First-principles data

When double perovskite RuLa2LiO6 is calculated with r2SCAN+rVV10, the highest magnetic moment on any atom is 1.54 μ_B, the magnetization is 0.00 T and the energy of the lowest non-ferromagnetic order relative to the ferromagnetic state is -21 meV per magnetic atom. Measurements on RuLa2LiO6 (P21/c) find an ordered moment of 2.2 μB (for Ru, give or take 0.2, by neutron diffraction).

We ran r2SCANh on NbCa2O4 (Pbca) and found that its highest magnetic moment on any atom is 0.42 μ_B, its magnetization is 0.00 T and its energy of the lowest non-ferromagnetic order relative to the ferromagnetic state is -27 meV per magnetic atom.